Computed values

* 1T-SnSe2 [P-3m1], +0.75% biaxial strain in the (10-10) plane: N12-SX calculated VBM–CBM gap 1.39 eV; vs experiment: unstrained SnSe2 (1T layered hexagonal (trigonal), P-3m1): band gap = 1.0 eV (optical absorption)
* L12 Ni3Al, under uniaxial strain of +0.8% in the [111] direction: GGA-PBEsol electronic density of states near the Fermi level (within about 0.2 eV) 0.899 states/eV per atom, Fermi velocity averaged over the Fermi surface 2.369 10⁵ m/s, spin polarisation near the Fermi level -38.22 %, max. atomic spin moment m_s 0.255 Bohr magnetons, strain energy E_s 0.759 meV/atom, uniaxial stress (tension positive) 2.774 GPa; vs experiment: unstrained Ni3Al (cubic Cu3Au type (L1_2), Pm-3m): ordered moment = 0.075 μB (for Ni, magnetisation)